compound & space group & case & measured & functional & remark & highest optical phonon frequency at Γ [cm-1] \\
\hline
tungsten germanide WGe$_{2}$ & I4/mmm & uniaxial strain ∥ [100]: -0.75% & - & HSE06 hybrid DFT & without LO-TO splitting & 283 \\
niobium titanium silicide NbTiSi$_{2}$ & Amm2 & - & - & PET-MAD-S 1.6 (machine-learned potential) & without LO-TO splitting & 460 \\
indium gallium aluminum antimonide InGa$_{2}$AlSb$_{4}$ & Pmm2 & - & - & r2SCAN meta-GGA & without LO-TO splitting & 325 \\
Ba$_{2}$Pd$_{3}$Ga intermetallic & Pmm2 & - & - & MACE-MPA-0 (machine-learned potential) & without LO-TO splitting & 181 \\
Sr2YScPt4Zn2 & C222 & - & - & GGA-PBEsol & without LO-TO splitting & 239 \\
strontium copper oxide Sr$_{2}$CuO$_{3}$ & Immm & (010) biaxial strain, ε$_{∥}$ = +2%, ε$_{⊥}$ = 0 & - & GGA-PBEsol & without LO-TO splitting & 521 \\
BSi$_{2}$As & I$\bar{4}$2d & (100) biaxial strain, ε = +1% & - & MACE-MPA-0 (machine-learned potential) & without LO-TO splitting & 415 \\
SrNiCu$_{2}$ intermetallic & R$\bar{3}$m & - & - & GGA-PBEsol & without LO-TO splitting & 258 \\
In2Ga2Sb3As & P3m1 & - & - & PET-MAD-S 1.6 (machine-learned potential) & without LO-TO splitting & 222 \\
RuIr$_{5}$ intermetallic & Cmmm & - & - & r2SCAN meta-GGA & without LO-TO splitting & 222 \\
rubidium gold iodide Rb$_{5}$AuI$_{4}$ & I4/mmm & - & - & PET-MAD-S 1.6+D3(BJ) (machine-learned potential) & without LO-TO splitting & 98 \\
Ta2SiGe & P2/m & - & - & HSE06 hybrid DFT & without LO-TO splitting & 382 \\
calcium yttrium scandium sulfide Ca$_{4}$YScS$_{6}$ & C2/m & lattice parameters set to Ca$_{4}$YScSe$_{6}$ values & - & MACE-MPA-0 (machine-learned potential) & without LO-TO splitting & 225 \\
rutile GeO2 & P42/mnm & - & highest zone-centre phonon = 873 cm⁻¹ (rutile-type, 300 K, micro-Raman spectroscopy) & r2SCAN meta-GGA & without LO-TO splitting & 855 \\
CdZn4Se4Te & R3m & at 2 GPa & - & r2SCAN meta-GGA & without LO-TO splitting & 242 \\
VGa & Cmcm & +0.75% biaxial strain in the (001) plane & - & HSE06 hybrid DFT & without LO-TO splitting & 324 \\
3R graphite (C) & - & [1$\bar{1}$00]–[11$\bar{2}$0] shear strain: +3.38% & unstrained C (diamond, Fd-3m): highest zone-centre phonon = 1332 cm⁻¹ (single crystal, Raman) & r²SCAN+rVV10 & without LO-TO splitting & 1615 \\
Nb$_{2}$TiMo intermetallic & C2/m & - & - & HSE06 hybrid DFT & without LO-TO splitting & 234 \\
LiAgSc$_{2}$Se$_{3}$Te & P1 & - & - & PET-MAD-S 1.6 (machine-learned potential) & without LO-TO splitting & 300 \\
ScBrI$_{2}$ & C2/m & at a pressure of 6 GPa & - & HSE06+D3 & without LO-TO splitting & 298 \\
MgSn4Se5 & R-3m & +1% biaxial strain in the (0001) plane, other dimensions held & - & PET-OMat-S (machine-learned potential) & without LO-TO splitting & 222 \\
sodium lithium strontium oxide Na$_{3}$LiSr$_{2}$O$_{4}$ & Cm & (100) biaxial strain, ε$_{∥}$ = +2%, ε$_{⊥}$ = 0 & - & GGA-PBEsol & without LO-TO splitting & 451 \\
Zr$_{2}$SSe$_{2}$Te & Cm & uniaxial strain ∥ [010]: -0.5% & - & rVV10 & without LO-TO splitting & 285 \\
lanthanum scandium indium nitride LaSc$_{2}$In$_{2}$N$_{5}$ & Imm2 & - & - & PET-OMat-S (machine-learned potential) & without LO-TO splitting & 560 \\
zirconium iridium arsenide ZrIr$_{2}$As$_{2}$ & I4/mmm & - & - & GGA-PBEsol & without LO-TO splitting & 294 \\
TiPt2Cu & I4/mmm & - & - & SevenNet-0 (machine-learned potential) & without LO-TO splitting & 173 \\
potassium lutetium sulfide KLuS$_{2}$ & R$\bar{3}$m & lattice parameters set to KInS$_{2}$ values & unstrained KLuS2 (R-3m): highest zone-centre phonon = 287 cm⁻¹ (single crystal, 300 K, Raman) & r2SCAN meta-GGA & without LO-TO splitting & 296 \\
KBiTi2O6 & P4mm & - & - & r2SCAN meta-GGA & without LO-TO splitting & 771 \\
EuMoCoP2 & I-4m2 & on the lattice of EuFeCoP2 & - & GGA-PBEsol & without LO-TO splitting & 468 \\
Rb$_{2}$K$_{2}$SeS & Pmn2$_{1}$ & - & - & r2SCAN meta-GGA & without LO-TO splitting & 188 \\
Ti3Zn2Ga & P4/mmm & +1.5% biaxial strain in the (001) plane & - & r2SCAN meta-GGA & without LO-TO splitting & 256 \\
Nb$_{4}$Mo intermetallic & I4/m & (001) biaxial strain, ε = -0.5% & - & r2SCAN meta-GGA & without LO-TO splitting & 221 \\